With r2SCAN, we obtain for orthorhombic AlIn₃P₄ in No. 38 an a-axis length of 4.098 Å, a lattice constant b of 8.199 Å, a cell parameter along the c axis of 11.59 Å, a crystal density of 4.223 g/cm3 and a mean distance to the closest neighbouring atom of 2.462 Å.
With r2SCAN, we obtain for monoclinic Mo₅Sc in No. 12 (-1.5% biaxial strain parallel to (001)) an a-axis length of 10.00 Å, a lattice constant b of 3.130 Å, a cell parameter along the c axis of 6.415 Å, a crystal density of 9.108 g/cm3, a mean distance to the closest neighbouring atom of 2.691 Å and a minimum distance from Mo to its nearest neighbors of 2.640 Å.
Calculations on trigonal Al₂GaScN₄ in No. 156 (3 GPa) with r2SCAN yield an a-axis length of 3.200 Å, a cell parameter along the c axis of 10.34 Å, a crystal density of 4.066 g/cm3, a mean distance to the closest neighbouring atom of 1.921 Å, a minimum distance from N to its nearest neighbors of 1.886 Å and a first-shell N bond distance (max.) of 2.147 Å.
With r2SCAN, we obtain for ε-TaN in No. 189 (2 GPa) an a-axis length of 5.190 Å, a cell parameter along the c axis of 2.904 Å, a crystal density of 14.34 g/cm3, a mean distance to the closest neighbouring atom of 2.078 Å, a minimum distance from Ta to its nearest neighbors of 2.037 Å and a first-shell Ta bond distance (max.) of 2.160 Å. When TaN (hexagonal, P-62m) at ambient pressure is measured, the density is 14.1 g/cm³ (directly measured, not X-ray density). When TaN (ε, hexagonal, P-62m) at ambient pressure is measured, a = 5.185, c = 2.908 Å (powder, Debye-Scherrer X-ray diffraction).
With r2SCAN, we obtain for orthorhombic Ga₂S₃ in No. 44 an a-axis length of 3.674 Å, a lattice constant b of 11.13 Å, a cell parameter along the c axis of 5.349 Å, a crystal density of 3.579 g/cm3, a mean distance to the closest neighbouring atom of 2.249 Å and a minimum distance from S to its nearest neighbors of 2.203 Å. In the lab, Ga2S3 (β) shows a density of 3.63 g/cm³ (300 K).
Calculations on Pt2B in P63/mmc with r2SCAN yield an a-axis length of 2.926 Å, a cell parameter along the c axis of 10.35 Å, a crystal density of 17.36 g/cm3, a mean distance to the closest neighbouring atom of 2.184 Å, a minimum distance from B to its nearest neighbors of 2.184 Å and a first-shell B bond distance (max.) of 2.184 Å.
Calculations on hexagonal SnCu₃ in No. 194 (+2% biaxial strain parallel to (0001)) with r2SCAN yield an a-axis length of 5.647 Å, a cell parameter along the c axis of 4.166 Å, a crystal density of 8.929 g/cm3, a mean distance to the closest neighbouring atom of 2.606 Å, a minimum distance from Cu to its nearest neighbors of 2.565 Å and a first-shell Cu bond distance (max.) of 3.054 Å. Experiment gives unstrained SnCu3 (orthorhombic Cu3Ti type, Pmmn) a density of 8.9 g/cm³.
Calculations on rhombohedral SiP in No. 166 with r²SCAN+D3(BJ) yield an a-axis length of 3.520 Å, a cell parameter along the c axis of 22.65 Å, a crystal density of 2.421 g/cm3, a mean distance to the closest neighbouring atom of 2.259 Å and a mean separation ⟨d⟩ between silicon and its 4 closest neighbors of 2.276 Å. Experimentally, SiP (Cmc21) has a density of 2.4 g/cm³ (powder).
With r2SCAN, we obtain for LaAg3Al2 in P6/mmm an a-axis length of 5.742 Å, a cell parameter along the c axis of 4.252 Å, a crystal density of 7.065 g/cm3 and a mean distance to the closest neighbouring atom of 2.799 Å. Experimentally, it has a = 5.565, c = 4.521 Å (diffraction).
With HSE06, we obtain for 2H-NiBaO₃ in No. 194 (-1% uniaxial strain parallel to [0001]) an a-axis length of 5.654 Å, a cell parameter along the c axis of 4.727 Å, a crystal density of 6.194 g/cm3, a mean distance to the closest neighbouring atom of 2.047 Å, a minimum distance from Ni to its nearest neighbors of 1.851 Å and a first-shell Ni bond distance (max.) of 1.851 Å. When unstrained NiBaO3 (hexagonal, P63/mmc) is measured, a = 5.631, c = 4.808 Å.
Calculations on orthorhombic BiFe₂SbO₈ in No. 71 (+1.6% uniaxial strain parallel to [100]) with HSE06 yield an a-axis length of 6.395 Å, a lattice constant b of 6.476 Å, a cell parameter along the c axis of 6.673 Å, a crystal density of 6.855 g/cm3, a mean distance to the closest neighbouring atom of 2.004 Å and a first-shell Fe bond distance (max.) of 2.032 Å.
With r²SCAN+D3(BJ), we obtain for monoclinic In₂Te₅ in No. 12 (+1.5% uniaxial strain parallel to [010]) an a-axis length of 13.60 Å, a lattice constant b of 4.397 Å, a cell parameter along the c axis of 9.901 Å, a crystal density of 5.886 g/cm3, a mean distance to the closest neighbouring atom of 2.819 Å and a minimum distance from Te to its nearest neighbors of 2.742 Å.
With r2SCAN, we obtain for rhombohedral Cu₃K₂CsAs₂ in No. 166 (2 GPa) an a-axis length of 5.718 Å, a cell parameter along the c axis of 20.64 Å, a crystal density of 4.702 g/cm3, a mean distance to the closest neighbouring atom of 2.739 Å, a minimum distance from Cu to its nearest neighbors of 2.325 Å and a first-shell Cu bond distance (max.) of 2.325 Å.
With r2SCAN, we obtain for cubic Cu₄PdSb in No. 216 an a-axis length of 6.917 Å, a crystal density of 9.683 g/cm3, a mean distance to the closest neighbouring atom of 2.579 Å, a minimum distance from Sb to its nearest neighbors of 2.869 Å and a first-shell Sb bond distance (max.) of 2.995 Å.
Calculations on monoclinic CdCa₄SrSe₆ in No. 12 (-3.6% biaxial strain parallel to (010)) with r2SCAN yield an a-axis length of 7.008 Å, a lattice constant b of 13.06 Å, a cell parameter along the c axis of 7.004 Å, a crystal density of 4.569 g/cm3, a mean distance to the closest neighbouring atom of 2.826 Å and a minimum distance from Se to its nearest neighbors of 2.702 Å.
Calculations on rhombohedral TiScP₂ in No. 166 (15 GPa) with r2SCAN yield an a-axis length of 3.499 Å, a cell parameter along the c axis of 17.34 Å, a crystal density of 4.195 g/cm3, a mean distance to the closest neighbouring atom of 2.462 Å, a minimum distance from Sc to its nearest neighbors of 2.529 Å and a first-shell Sc bond distance (max.) of 2.529 Å.
Calculations on cubic Na₃TeF in No. 221 with r2SCAN yield an a-axis length of 4.658 Å, a crystal density of 3.541 g/cm3 and a mean distance to the closest neighbouring atom of 2.522 Å. Experimentally, it has a = 4.703 Å (powder, X-ray diffraction).
With r2SCAN, we obtain for TiCoAuGa in I-4m2 (at 4 GPa) an a-axis length of 3.985 Å, a cell parameter along the c axis of 7.146 Å, a crystal density of 10.93 g/cm3, a mean distance to the closest neighbouring atom of 2.676 Å and a ⟨dNN⟩ (Au site, 12-fold coordination) of 2.723 Å.
Calculations on TiWCoCu in Pmmm with r2SCAN yield an a-axis length of 3.565 Å, a lattice constant b of 3.754 Å, a cell parameter along the c axis of 3.933 Å, a crystal density of 11.18 g/cm3, a mean distance to the closest neighbouring atom of 2.588 Å and a mean separation ⟨d⟩ between copper and its 12 closest neighbors of 2.654 Å.
With r2SCAN, we obtain for monoclinic BiSrBO₄ in No. 12 (remark: doubtful: two programs disagree under PBEsol) an a-axis length of 12.81 Å.
Calculations on rhombohedral Al₅AsSb₄ in No. 160 with HSE06 yield an a-axis length of 4.295 Å, a cell parameter along the c axis of 52.64 Å, a crystal density of 4.128 g/cm3, a mean distance to the closest neighbouring atom of 2.605 Å, a minimum distance from As to its nearest neighbors of 2.471 Å and a first-shell As bond distance (max.) of 2.580 Å.
With r2SCAN, we obtain for monoclinic Ti₃ZrSi₄ in No. 8 an a-axis length of 7.182 Å, a lattice constant b of 7.280 Å, a cell parameter along the c axis of 5.088 Å, a crystal density of 4.633 g/cm3, a mean distance to the closest neighbouring atom of 2.492 Å and an angle β between the conventional lattice vectors a and c of 110.7 °.
With r2SCAN, we obtain for Al2B6N5P3 in P3m1 an a-axis length of 2.953 Å, a cell parameter along the c axis of 19.71 Å, a crystal density of 3.143 g/cm3, a mean distance to the closest neighbouring atom of 1.709 Å, a minimum distance from N to its nearest neighbors of 1.555 Å and a first-shell N bond distance (max.) of 1.877 Å.
Calculations on MnAlSn in Pnma (-0.8% biaxial strain in the (001) plane) with HSE06 yield an a-axis length of 6.458 Å, a lattice constant b of 3.203 Å, a cell parameter along the c axis of 8.694 Å, a crystal density of 7.411 g/cm3, a mean distance to the closest neighbouring atom of 2.587 Å and a minimum distance from Mn to its nearest neighbors of 2.563 Å.
With r2SCAN, we obtain for W4Nb3Mo in Cm (-0.75% biaxial strain in the (001) plane) an a-axis length of 5.510 Å, a lattice constant b of 8.992 Å, a cell parameter along the c axis of 5.616 Å, a crystal density of 14.05 g/cm3, a mean distance to the closest neighbouring atom of 2.746 Å and a minimum distance from W to its nearest neighbors of 2.733 Å.
Calculations on monoclinic Ga₃AlSc₄ in No. 8 (5 GPa) with r2SCAN yield an a-axis length of 6.955 Å, a lattice constant b of 8.150 Å, a cell parameter along the c axis of 5.517 Å, a crystal density of 4.646 g/cm3, a mean distance to the closest neighbouring atom of 2.689 Å and a minimum distance from Al to its nearest neighbors of 2.572 Å.
With r2SCAN, we obtain for tetragonal Pt₃Hf₅ in No. 115 an a-axis length of 5.306 Å, a cell parameter along the c axis of 5.278 Å, a crystal density of 16.51 g/cm3, a mean distance to the closest neighbouring atom of 2.699 Å, a minimum distance from Hf to its nearest neighbors of 2.639 Å and a first-shell Hf bond distance (max.) of 3.344 Å.
Calculations on orthorhombic PbIn in No. 70 with PBEsol (remark: doubtful: the k-mesh, or the interpolation on it, may be too coarse) yield an a-axis length of 6.932 Å, a lattice constant b of 6.922 Å and a cell parameter along the c axis of 9.345 Å.
Calculations on SO2 in P1 (at 0.5 GPa) with HSE06+D3 yield an a-axis length of 3.956 Å, a lattice constant b of 4.925 Å, a cell parameter along the c axis of 6.088 Å, a crystal density of 1.934 g/cm3, a mean distance to the closest neighbouring atom of 1.422 Å and a minimum distance from S to its nearest neighbors of 1.420 Å. In experiments on SO2 (phase not stated) at ambient pressure, the density is 1.9 g/cm³.
Calculations on hexagonal LuKO₂ in No. 194 with r2SCAN yield an a-axis length of 3.367 Å, a cell parameter along the c axis of 12.38 Å, a crystal density of 6.723 g/cm3 and a mean distance to the closest neighbouring atom of 2.380 Å.
With HSE06, we obtain for orthorhombic SrO₂ in No. 71 (-2% uniaxial strain parallel to [100]) an a-axis length of 4.124 Å, a lattice constant b of 4.503 Å, a cell parameter along the c axis of 4.923 Å, a crystal density of 4.345 g/cm3, a mean distance to the closest neighbouring atom of 1.837 Å and a minimum distance from O to its nearest neighbors of 1.477 Å. In experiments on unstrained SrO2 (tetragonal, I4/mmm), the density is 4.71 g/cm³ (X-ray density).
Calculations on MnFe2ZnN in P4/mmm (+1% biaxial strain in the (110) plane) with r2SCAN yield an a-axis length of 3.776 Å, a cell parameter along the c axis of 4.057 Å, a crystal density of 7.063 g/cm3, a mean distance to the closest neighbouring atom of 2.068 Å and an out-of-plane strain ε⊥ for the (110) orientation of -0.706 %.